GeSi<sub>5</sub>N<sub>8</sub> (space group F-43m), at a pressure of 4 GPa by evGW0@r2SCAN => calculated smallest valence-to-conduction band gap at the same k-point 5.249 eV
Ba<sub>2</sub>Nb<sub>2</sub>O<sub>7</sub> (space group C2/m), at a pressure of 12 GPa by DFT (PBEsol) => calculated smallest valence-to-conduction band gap at the same k-point 2.741 eV
monoclinic zirconia (space group P2<sub>1</sub>/c), at a pressure of 15 GPa by HSE03 => calculated smallest valence-to-conduction band gap at the same k-point 5.645 eV; vs experiment: ZrO2 (monoclinic, P21/c) at ambient pressure: smallest direct gap = 5.3 eV (electron energy loss spectroscopy)
CsMgBiBr6 (space group P312) by HISS => calculated smallest valence-to-conduction band gap at the same k-point 4.781 eV
SnGeSSe (space group R3m), under biaxial strain of +4.5% in the (0001) plane, other dimensions fixed by DFT (r2SCAN) => calculated smallest valence-to-conduction band gap at the same k-point 0.717 eV
Ga2SiTe (space group I-42d), +2% uniaxial strain along [001], other dimensions held by hybrid DFT (HSE06) => calculated smallest valence-to-conduction band gap at the same k-point 1.558 eV
KAuS (space group Cmcm) by DD-RSH-CAM => calculated smallest valence-to-conduction band gap at the same k-point 4.157 eV
ScGaTe<sub>3</sub> (space group Cmc2<sub>1</sub>) by r2SCAN+D3(BJ) => calculated smallest valence-to-conduction band gap at the same k-point 0.528 eV
In<sub>4</sub>AlP<sub>3</sub>As<sub>2</sub> (space group R3m) by DFT (PBEsol) => calculated smallest valence-to-conduction band gap at the same k-point 0.348 eV
Al4C2SSe (space group I-4) by hybrid DFT (HSE06) => calculated smallest valence-to-conduction band gap at the same k-point 2.299 eV
chalcopyrite-type CuPN<sub>2</sub>, [001] axis strained uniaxially by -2.4% by DFT (r2SCAN) => calculated smallest valence-to-conduction band gap at the same k-point 2.354 eV
MgSc2HfO6 (space group R-3) by hybrid DFT (HSE06) => calculated smallest valence-to-conduction band gap at the same k-point 6.571 eV, hole conductivity effective mass (directional harmonic mean) 2.696 m_0
InGaP<sub>2</sub> (space group P3m1) by hybrid DFT (HSE06) => calculated smallest valence-to-conduction band gap at the same k-point 1.486 eV; vs experiment: InGaP2 (alloy, F-43m): band gap = 1.9 eV (295 K)
CdCl2-type nickel dioxide by HSE06+D3 => calculated smallest valence-to-conduction band gap at the same k-point 2.931 eV
Li<sub>5</sub>PS (space group P4/mmm) by hybrid DFT (HSE06) => calculated smallest valence-to-conduction band gap at the same k-point 2.860 eV
Li2ZrO3 (space group Cmmm) by HSE12 => calculated smallest valence-to-conduction band gap at the same k-point 6.350 eV; vs experiment: Li2ZrO3 (C2/c): smallest direct gap = 5.5 eV (powder, UV-vis diffuse reflectance)
C<sub>5</sub>N<sub>4</sub> (space group R3c), at a pressure of 2 GPa by HSE06+D3 => calculated smallest valence-to-conduction band gap at the same k-point 7.231 eV
zinc-blende SiGe (space group F-43m), +3.6% shear strain between [001] and [110] by hybrid DFT (HSE06) => calculated smallest valence-to-conduction band gap at the same k-point 2.283 eV, E<sub>strain</sub> 6.695 meV atom⁻¹, τ 2.797 GPa
Ge<sub>5</sub>SSe<sub>2</sub>Te<sub>2</sub> (space group R3m), (0001) biaxial strain, ε = +2% by TPSS => calculated smallest valence-to-conduction band gap at the same k-point 0.698 eV
hafnium monosulfide (HfS) (space group P6<sub>3</sub>mc) by M06-SX => calculated smallest valence-to-conduction band gap at the same k-point 0.578 eV
CuAsS<sub>2</sub> (space group Pnma), at the lattice parameters of CuSbS<sub>2</sub> by HISS => calculated smallest valence-to-conduction band gap at the same k-point 0.882 eV
InGa<sub>2</sub>AlSb<sub>4</sub> (space group I-4), [110] axis strained uniaxially by +2% by r2SCAN+SOC => calculated smallest valence-to-conduction band gap at the same k-point 0.366 eV
ScInAl<sub>2</sub>O<sub>6</sub> (space group P-3m1), at a pressure of 12 GPa by hybrid DFT (HSE06) => calculated smallest valence-to-conduction band gap at the same k-point 5.303 eV
NaBiHf2O6 (space group R3) by hybrid DFT (HSE06) => calculated smallest valence-to-conduction band gap at the same k-point 4.626 eV